First-principles data

With DFT (PBEsol), we obtain for Sc2GaC (space group R3m, no. 160) a lowest optical phonon at the zone centre (negative if imaginary) of 87.32 cm⁻¹.
With hybrid DFT (HSE06), we obtain for monoclinic In2Ge2O7 a theoretical band gap of 3.87 eV. Experiment gives In2Ge2O7 (C2/m) a band gap of 4.43 eV.
With PET-OMAD-S (machine-learned potential), we obtain for Sn2AsI (space group R-3m, no. 166) an energy of formation of -0.25 eV/atom.
With hybrid DFT (HSE06), we obtain for Co2AuSn2 (space group P3m1, no. 156) (at 3 GPa) a net moment of 0.74 μB/atom.
With RPA@r²SCAN, we obtain for MgRhCu2 (space group P4/mmm, no. 123) an energy of formation of -0.19 eV/atom.
With DD-r²SCANH, we obtain for Rb2NaRhI4Br2 (space group C2/m) a theoretical band gap of 3.23 eV.
Calculations on TaNbCSe2 (space group C2/m, no. 12) with BEEF-vdW yield an energy of formation of -0.79 eV/atom.
Calculations on Ca2ZnO3 (space group P-3m1, no. 164) with DFT (LDA) yield an elastic constant C13 of 93.74 GPa, an elastic constant C33 of 249.3 GPa, an elastic constant C44 of 66.21 GPa, a Poisson's ratio (Hill average) of 0.330, a longitudinal speed of sound in a polycrystal of 7.027 km/s and a transverse speed of sound in a polycrystal of 3.543 km/s.
Calculations on Ca2Rh3As (space group R-3m, no. 166) with DFT (PBEsol) yield an energy of formation of -0.67 eV/atom.
With DFT (LDA), we obtain for AgAlS2 (space group P3m1) a volume of 17.4 Å³/atom. Experimentally, it has a volume of 18.14 Å³/atom (diffraction).
With DFT (PBEsol), we obtain for Mg4GeSe5 (space group I4/m, no. 87) a density of 4.547 g/cm³, a mean distance to the nearest neighbour of 2.721 Å, a lattice constant a of 8.664 Å, a lattice constant c of 5.494 Å and a mean distance from Se to its 6 nearest neighbours of 2.743 Å.
Calculations on alpha-MoTe2 (+0.75% uniaxial strain along [1-100]) with r²SCAN+rVV10 yield a theoretical band gap of 0.84 eV. As measured, unstrained MoTe2 (2H, P63/mmc) has a band gap of 1.0 eV (bulk, indirect).
With DFT (PBEsol), we obtain for MgZn3Hg2O6 (space group Pm, no. 6) (remark: doubtful) a hole mass (harmonic mean over directions) of 1.092 m_e.
With HSEsol, we obtain for LuCr2Si2 (space group I4/mmm, no. 139) a density of states within about 0.2 eV of the Fermi level of 0.267 states/eV per atom and a largest spin moment on one atom of 3.352 μB.
Calculations on Ba2Ag5LaSe5S (space group Cm, no. 8) (+1% biaxial strain in the (010) plane, other dimensions held) with hybrid DFT (HSE06) yield a theoretical smallest direct gap of 2.067 eV.
With WC, we obtain for V2ReCuAs2 (space group Imma, no. 74) a theoretical band gap of 0.00 eV.
Calculations on Gd3Na2InS6 (space group C2/m, no. 12) with DFT (r2SCAN) yield a transverse speed of sound in a polycrystal of 2.385 km/s and an elastic Debye temperature of 271.4 K.
With MGGAC, we obtain for Pt4I5Br3 (space group P1) a theoretical band gap of 1.81 eV.
With r²SCAN+D3(BJ)-ATM+SOC, we obtain for Pt8Ag (space group I4/mmm, no. 139) a volume of 15.4 Å³/atom.
Calculations on MgZrRu4 (space group F-43m, no. 216) (+1% biaxial strain in the (001) plane) with DFT (PBEsol) yield a density of states within about 0.2 eV of the Fermi level of 1.146 states/eV per atom, an energy relative to the unstrained cell of 1.376 meV/atom and a mean in-plane stress, positive in tension of 1.451 GPa.
With DFT (PBEsol), we obtain for CdZn7Se2Te6 (space group Pmm2, no. 25) (+1.6% biaxial strain in the (010) plane) a lowest optical phonon at the zone centre (negative if imaginary) of 31.58 cm⁻¹.
With DFT (PBEsol), we obtain for Cs2H2S (space group C2/c, no. 15) a mean electron mass of 0.47 m_e.
With MACE-MPA-0 (machine-learned potential), we obtain for ordered Mg0.5Cd0.5Se (space group P-4m2, no. 115) (-3.6% biaxial strain in the (001) plane) a volume of 27.9 Å³/atom.
With PET-OMAD-S+D3(BJ) (machine-learned potential), we obtain for Al3BN2P2 (space group P-4m2, no. 115) (at 12 GPa) a volume of 11.7 Å³/atom.